Simulation summary

Calculations on Cd2CuGaS4 [I-4, #82] (same cell size and shape as CuHg2GaS4) with DFT-PBEsol yield a theoretical band-gap energy of 0.5 eV.
With DFT-HSE06, we obtain for ScIrSi3 [I4mm] (on the lattice of YIrSi3) a theoretical band-gap energy of 0.0 eV.
With DFT-PBEsol, we obtain for Nb2ScSi2 [P4/mbm, #127] a theoretical band-gap energy of 0.0 eV.
Calculations on iodine(I) chloride [Cm, #8] with DD-PBE0 yield a theoretical band-gap energy of 3.0 eV.
Calculations on BrI2Lu [P2_1/m, #11] (ε_biax = +1.5% in the (010) plane) with r2SCAN+D3(BJ) yield a theoretical band-gap energy of 2.9 eV.
Calculations on Ge9C [R3m] (on the lattice of Si9C) with HISS yield a theoretical band-gap energy of 0.0 eV.
Calculations on Cd4SSeTe2 [R3m, #160] with DFT-HSE06 yield a theoretical band-gap energy of 0.9 eV.
Calculations on AgZn2AlO4 [I-42m] with PBE0 yield a theoretical band-gap energy of 2.6 eV.
Calculations on RbTlPdF3Br [Pm] (+2% biaxial strain in the (001) plane) with DFT-PBEsol yield a theoretical band-gap energy of 1.4 eV.
With DD-RSH-CAM, we obtain for NaCaScF6 [P3] a theoretical band-gap energy of 13.4 eV.
Calculations on BrH3Sr2 [P-3m1, #164] with DD-r2SCANH yield a theoretical band-gap energy of 4.0 eV.
Calculations on Ag2Br6CdSn [R3, #146] with evGW0@r2SCAN yield a theoretical band-gap energy of 3.5 eV.
Calculations on AsCa4ClSe2 [I4/mmm, #139] with MVS yield a theoretical band-gap energy of 2.1 eV.
With DFT-HSE06, we obtain for VW2 [I4/mmm, #139] a theoretical band-gap energy of 0.0 eV.
Calculations on LiPS [P2_1/m, #11] with DFT-PBEsol yield a theoretical band-gap energy of 0.0 eV.
With DFT (LDA), we obtain for CsLiSe [P-6m2, #187] a theoretical band-gap energy of 2.1 eV.
With vdW-DF-cx, we obtain for Al2GaInSb4 [Pmm2, #25] a theoretical band-gap energy of 0.4 eV.
With optB88-vdW, we obtain for AgCuIn2 [Amm2, #38] a theoretical band-gap energy of 0.0 eV.
Calculations on CsF6GeLi [P312, #149] (ε_biax = +3% in the (0001) plane) with DFT-r2SCAN yield a theoretical band-gap energy of 7.1 eV.
Calculations on Ag3AsO4 [P-43n] with HISS yield a theoretical band-gap energy of 2.2 eV. In experiments on Ag3AsO4 (P-43n), the band gap is 1.55 eV (powder, diffuse reflectance).
With r2SCANh, we obtain for Hg2S4Si [I-4, #82] a theoretical band-gap energy of 2.1 eV.
Calculations on anatase-type zirconium(IV) oxide [I4_1/amd, #141] (ε_biax = -1.2% in the (110) plane) with CAM-B3LYP yield a theoretical band-gap energy of 8.7 eV. Experimentally, unstrained ZrO2 (P21/c) has a band gap of 5.5 eV.
Calculations on Fe4TaTi [F-43m, #216] with DFT-HSE06 (remark: doubtful) yield a theoretical band-gap energy of 0.0 eV.
Calculations on aluminium with rSCAN yield a theoretical band-gap energy of 0.0 eV. In experiments on Al (Fm-3m), the band gap is 0 eV (a metal, no gap).
With AM05, we obtain for ordered In0.8Al0.2Sb [I-4m2, #119] ([110]–[001] shear strain: +2.25%) a theoretical band-gap energy of 0.0 eV.
With DD-RSH-CAM, we obtain for Sr5SSe4 [I4/mmm] (at 1 GPa) a theoretical band-gap energy of 3.9 eV.
Calculations on Al4P2AsSb [Pmm2] with DFT (LDA) yield a theoretical band-gap energy of 0.5 eV.
With DFT-HSE06, we obtain for CSSc2 [R3m, #160] ((0001) in-plane biaxial strain of +2%, no out-of-plane cell relaxation) a theoretical band-gap energy of 0.9 eV.
With DFT-PBEsol, we obtain for GeNi2SiTi2 [R3m, #160] a theoretical band-gap energy of 0.7 eV.
With AM05, we obtain for B2 magnesium monoxide a theoretical band-gap energy of 2.7 eV. As measured, MgO (Fm-3m) has a band gap of 7.7 eV (approximate).
With DFT-HSE06, we obtain for HNaTeZn [R-3m, #166] a theoretical band-gap energy of 3.0 eV.
Calculations on GaI6In2Na [R-3, #148] with DD-PBE0 yield a theoretical band-gap energy of 1.5 eV.